DFT results

With r2SCAN meta-GGA, we obtain for CaRh4P3 [P4/mmm] a modulus of rigidity of 88 GPa and a tensile modulus of 224 GPa.

Calculations on the Zr-Co-Cu compound Zr6Co2Cu [I4/mcm] (spin-restricted) with r2SCAN meta-GGA yield a modulus of rigidity of 20.7 GPa and a tensile modulus of 58.8 GPa.

With r2SCAN meta-GGA, we obtain for the erbium aluminum carbide ErAl3C3 [P63/mmc] a modulus of rigidity of 150.8 GPa and a tensile modulus of 350 GPa.

Calculations on Zn4Cs3Sb5O18 [C2] with r²SCAN+rVV10 yield a modulus of rigidity of 22.5 GPa and a tensile modulus of 59.5 GPa.

With r2SCAN meta-GGA, we obtain for the Sc-Ru-Os compound Sc2Ru3Os [P63/mmc] a modulus of rigidity of 54 GPa and a tensile modulus of 150 GPa.

With r²SCAN+rVV10, we obtain for PtGeSe [Pca21] a modulus of rigidity of 79 GPa and a tensile modulus of 200 GPa.

With r2SCAN meta-GGA, we obtain for the yttrium cadmium nitride Y3CdN [Pm-3m] a modulus of rigidity of 65.9 GPa and a tensile modulus of 158 GPa.

With r2SCAN meta-GGA, we obtain for YNi2In [Pmma] a modulus of rigidity of 47 GPa and a tensile modulus of 122 GPa.

Calculations on the cesium potassium tantalum oxide CsKTa2O6 [C2/m] with r2SCAN meta-GGA yield a modulus of rigidity of 26 GPa and a tensile modulus of 68 GPa.

With r2SCAN meta-GGA, we obtain for the vanadium indium nitride V2InN [P63/mmc] a modulus of rigidity of 62 GPa and a tensile modulus of 161 GPa.

With r²SCAN+rVV10, we obtain for the thallium gold sulfide TlAuS [Pmma] a modulus of rigidity of 5.5 GPa and a tensile modulus of 15.5 GPa.

Calculations on CaRe2Ru2B4 [P-4] with DFT (PBE) yield a modulus of rigidity of 90 GPa and a tensile modulus of 238 GPa.

Calculations on kagome FeSn [P6/mmm] with r2SCAN meta-GGA yield a modulus of rigidity of 52.4 GPa and a tensile modulus of 133 GPa.

With r2SCAN meta-GGA, we obtain for the barium zinc aluminum silicide Ba2ZnAl3Si4 [P-4m2] (spin-restricted) a modulus of rigidity of 18 GPa and a tensile modulus of 48 GPa.

With r2SCAN meta-GGA, we obtain for the thorium iridium silicide ThIr3Si2 [Imma] a modulus of rigidity of 110 GPa and a tensile modulus of 284 GPa.

Calculations on PaSc [I41/amd] (no spin) with r2SCAN meta-GGA yield a modulus of rigidity of 43 GPa and a tensile modulus of 106 GPa.

With r²SCAN+rVV10, we obtain for the rubidium zinc chloride Rb3ZnCl5 [Fm-3m] a modulus of rigidity of 7 GPa and a tensile modulus of 17 GPa.

With r2SCAN meta-GGA, we obtain for the molybdenum carbide Mo2C [Pbcn] a modulus of rigidity of 156.9 GPa and a tensile modulus of 402 GPa. Measurements on Mo2C (Pbcn) find a shear modulus of 139 GPa (ultrasonic pulse-echo) and a Young's modulus of 351 GPa (ultrasonic pulse-echo).

Calculations on elpasolite YNaK2F6 with r2SCAN meta-GGA yield a modulus of rigidity of 21.1 GPa and a tensile modulus of 54 GPa.

With r2SCAN meta-GGA, we obtain for the Ru-Ir compound RuIr3 [I4/mmm] a modulus of rigidity of 244 GPa and a tensile modulus of 601 GPa.

With r2SCAN meta-GGA, we obtain for the scandium ruthenium phosphide ScRuP [P-62m] a modulus of rigidity of 109 GPa and a tensile modulus of 275 GPa.

Calculations on VRh3 [P63/mmc] with r2SCAN meta-GGA yield a modulus of rigidity of 139.1 GPa and a tensile modulus of 358 GPa.

Calculations on the Eu-Pd-Al compound EuPdAl4 [Cmcm] with r2SCAN meta-GGA yield a modulus of rigidity of 55 GPa and a tensile modulus of 135 GPa.

Calculations on the thorium manganese germanide ThMn2Ge2 [I4/mmm] with r2SCAN meta-GGA yield a modulus of rigidity of 64 GPa and a tensile modulus of 157 GPa.

Calculations on the sodium rhodium silicide NaRh6Si4 [P-6m2] with r2SCAN meta-GGA yield a modulus of rigidity of 85 GPa and a tensile modulus of 224 GPa.

Calculations on the potassium europium iron arsenide KEuFe4As4 [P4/mmm] with r2SCAN meta-GGA yield a modulus of rigidity of 26.9 GPa and a tensile modulus of 66 GPa.

Calculations on ThPa2Hf2P5 [R-3m] with r2SCAN meta-GGA yield a modulus of rigidity of 62 GPa and a tensile modulus of 161 GPa.

With r2SCAN meta-GGA, we obtain for double perovskite WZnCa2O6 a modulus of rigidity of 67.7 GPa and a tensile modulus of 178 GPa.

With r²SCAN+rVV10, we obtain for Th3P4-type Nd3Se4 a modulus of rigidity of 16 GPa and a tensile modulus of 45 GPa.

With r2SCAN meta-GGA, we obtain for CsCl-type CdLa [Pm-3m] a modulus of rigidity of 18 GPa and a tensile modulus of 49 GPa.

With r2SCAN meta-GGA, we obtain for the sodium lithium scandium fluoride NaLi2Sc3F12 [P3] a modulus of rigidity of 47 GPa and a tensile modulus of 122 GPa.

With r2SCAN meta-GGA, we obtain for the europium vanadium oxide Eu2VO4 [I4/mmm] a modulus of rigidity of 78 GPa and a tensile modulus of 202 GPa.